Calculated properties

C12H12O4 (C2/m) (at 1.5 GPa) was studied in DFT (LDA), where its average volume per atom equals 7.4 Å^3/atom. In the lab, C12H12O4 (C2/m) at ambient pressure shows a volume of 9.20 Å³/atom (293 K, diffraction).
Within DFT (PBEsol), Al6Ag2NiMo (#38) is found to have an average volume per atom of 14.8 Å^3/atom.
Within DFT (r2SCAN), Cs4IrS4 (C2/m) (-1.5% uniaxial strain along [100]) (remark: not the ground state) is found to have an average volume per atom of 36.1 Å^3/atom.
Within hybrid DFT (HSE06), Sr2GaP2O8F2 (P21/c) is found to have an average volume per atom of 12.9 Å^3/atom.
GaCo3 (#221) (biaxially strained by +1% in the (001) plane) was studied in OFR2, where its average volume per atom equals 11.1 Å^3/atom.
Nb4Cd3 (I4/mmm) was studied in DFT (r2SCAN), where its average volume per atom equals 19.5 Å^3/atom.
Within DFT (r2SCAN), BiIn (#129) (biaxially strained by -3.6% in the (100) plane) is found to have an average volume per atom of 30.4 Å^3/atom. Measurements on unstrained BiIn (P4/nmm) find a volume of 29.88 Å³/atom (diffraction).
Fr2NiF6 (Fm-3m) was studied in PET-MAD-S 1.6 (machine-learned potential), where its average volume per atom equals 20.0 Å^3/atom.
Sn2IrMg (#63) was studied in PET-OMat-S (machine-learned potential), where its average volume per atom equals 20.9 Å^3/atom.
CsRb3Pd2H8 (P-4) (at 4 GPa) was studied in hybrid DFT (HSE06), where its average volume per atom equals 18.3 Å^3/atom.
CoCr8 (#139) was studied in DFT (PBEsol), where its average volume per atom equals 11.1 Å^3/atom.
Within hybrid DFT (HSE06), Mg2BaSi2O7 (#15) (biaxially strained by +4.5% in the (001) plane) (remark: doubtful) is found to have an average volume per atom of 14.1 Å^3/atom. As measured, unstrained Mg2BaSi2O7 (C2/c) has a volume of 13.19 Å³/atom (diffraction).
Within hybrid DFT (HSE06), BiNaK2 (#194) is found to have an average volume per atom of 39.8 Å^3/atom.
Within DFT (PBEsol), Co10MoNb (#148) is found to have an average volume per atom of 11.1 Å^3/atom.
Be3MgSe4 (#215) (biaxially strained by +3% in the (001) plane) was studied in B1WC, where its average volume per atom equals 19.4 Å^3/atom.
Within DFT (PBEsol), Al3In5Ba2 (#115) (pressurized to 2 GPa) is found to have an average volume per atom of 25.5 Å^3/atom.
Ca4SbBr5 (#12) was studied in DFT (PBEsol), where its average volume per atom equals 32.4 Å^3/atom.
Within DFT (r2SCAN), ZrGe2SiO8 (#65) is found to have an average volume per atom of 9.8 Å^3/atom.
Within DFT (PBEsol), Mo4NbAl3 (#123) (biaxially strained by -1% in the (100) plane) is found to have an average volume per atom of 15.2 Å^3/atom.
Within SCAN, Al2Ru (#139) (biaxially strained by +0.75% in the (100) plane) is found to have an average volume per atom of 13.7 Å^3/atom.
ScYSe (#129) (biaxially strained by +0.8% in the (001) plane) was studied in DFT (PBEsol), where its average volume per atom equals 21.3 Å^3/atom.
Within DFT (PBEsol), Cu5Ni3 (#99) (ε_[110] = -1%, uniaxial) is found to have an average volume per atom of 11.0 Å^3/atom.
Au2Si (Fm-3m) was studied in DFT (PBEsol), where its average volume per atom equals 17.8 Å^3/atom.
Within MACE-MPA-0 (machine-learned potential), CoRu7 (#187) is found to have an average volume per atom of 13.6 Å^3/atom.